DFT results

## Al2LiAgO4 [P-6m2]
GGA-PBEsol results
remark: doubtful
hole eff. mass (directional harmonic avg.): 2.124 m_e

## TiCr2AlC2 [P63/mmc], at 10 GPa
GGA-PBEsol results
ΔV/V0: -4.861 %

## ordered In0.5Ga0.5P0.25Sb0.75 [P3m1, no. 156]
PET-OMAD-S (machine-learned potential) results
E_f: -0.05 eV atom⁻¹

## VF3 [Pm-3m]
r²SCAN results
mean density of states in a window of roughly ±0.2 eV centred on EF: 0.749 states/eV per atom
average Fermi velocity: 1.895 10⁵ m/s
spin polarization around the Fermi energy: 100 %
maximum local spin moment: 1.891 Bohr magnetons

## SnHgZn2S4 [I-42m], -3% biaxial strain in the (001) plane, other dimensions held
WC results
computed direct gap Eg,dir: 1.560 eV

## PtSnSe3 [P-1, no. 2], ordered P-1 structure
r²SCAN+rVV10 results
mean atomic volume: 23.5 Å3/atom

## MgAg6Al [P4/mmm]
GGA-PBEsol results
remark: without LO-TO splitting
highest-frequency Γ mode without LO–TO splitting: 235 cm^-1

## Ni3As2O8 [P-1, no. 2]
r²SCAN results
remark: doubtful: the run may have ended in a false, metastable or unconverged electronic or spin state
E_f: -1.22 eV atom⁻¹
experiment: Ni3As2O8 (phase not stated): formation enthalpy = -1849.3 kJ/mol (298.15 K)

## Eu2InBi5 [I4/mmm]
PET-OMat-S (machine-learned potential) results
remark: not the ground state
E_f: -0.45 eV atom⁻¹

## HfAu2 [I4/mmm], at 9 GPa
WC results
remark: without LO-TO splitting
highest-frequency Γ mode without LO–TO splitting: 162 cm^-1

## Ta3Co5 [Cmmm], -2.4% uniaxial strain along [010]
TM results
mean density of states in a window of roughly ±0.2 eV centred on EF: 0.910 states/eV per atom

## Mn3Ir [Pm-3m, no. 221]
r²SCAN results
computed energy band gap: 0.00 eV
experiment: band gap = 0 eV (L12 (AuCu3 type), metallic, no gap)

## Ti6Ga2O [Fm-3m, no. 225]
SG4 results
bulk elastic modulus: 147 GPa

## MgSc2S4 [R-3m]
r²SCAN+D3(BJ) results
mean atomic volume: 23.5 Å3/atom
experiment: MgSc2S4 (Fd-3m): volume = 21.43 Å³/atom (diffraction)

## TaSi2C3 [P3m1, no. 156]
rev-vdW-DF2 results
E_f: 0.48 eV atom⁻¹

## Hf2FeIr3 [Cmmm], -0.75% uniaxial strain along [001]
r²SCAN results
total magnetic moment per atom: 0.45 μ_B/atom

## Mo5Ni2 [C2/m, no. 12], P = 6 GPa
GGA-PBEsol results
mean density of states in a window of roughly ±0.2 eV centred on EF: 0.809 states/eV per atom

## Sn3CGe2 [P-4m2, no. 115], under uniaxial strain of +1.5% in the [001] direction
HSE results
computed energy band gap: 0.00 eV

## SbI3Cl8 [P-1, no. 2]
PBEsol+D3(BJ) results
effective mass of electrons: 1.88 m_e

## Ce3GeN [Pm-3m, no. 221]
GGA-PBEsol results
total magnetic moment per atom: 0.32 μ_B/atom

## NaAg3HfTe4 [P-43m, no. 215]
AK13 results
hole eff. mass (directional harmonic avg.): 0.744 m_e

## Ni3Fe [Pmmn, no. 59], (001) biaxial strain, ε = -3%
PBEsol+DMFT results
largest persistent d-electron local moment in the paramagnet: 2.326 Bohr magnetons
maximum equal-time d-shell moment: 2.626 Bohr magnetons

## KTcCl6 [R-3m, no. 166], strained +2.25% in shear between [1-100] and [11-20]
GGA-PBEsol results
mean density of states in a window of roughly ±0.2 eV centred on EF: 1.299 states/eV per atom
total energy per atom referenced to zero strain: 0.080 meV/atom
σ_shear: 0.059 GPa

## KSe3 [C2, no. 5]
B1WC results
computed direct gap Eg,dir: 2.297 eV